LiPrGe2 (Pnma): calculated and measured properties

Volume
- calculated, r²SCAN: 21 Å³/atom
- experiment: 20.54 Å³/atom (200 K, diffraction)